First-principles data

- C26H18Se2 [P-1], P = 2 GPa: rVV10 volume 9.4 Å³ per atom [observed: C26H18Se2 (P-1) at ambient pressure: volume = 11.06 Å³/atom (292 K, diffraction)]
- In2SnI6 [R3]: SevenNet-0+D3(BJ) (machine-learned potential) elastic tensor component C44 4.45 GPa, Poisson's ratio (Hill) 0.356
- AgPtAu6 [I4/mmm], +0.75% biaxial strain in the (110) plane: r²SCAN volume 17.3 Å³ per atom
- ordered RuAl1.5Ga0.5 [C2]: r²SCAN calculated minimum direct band gap 1.218 eV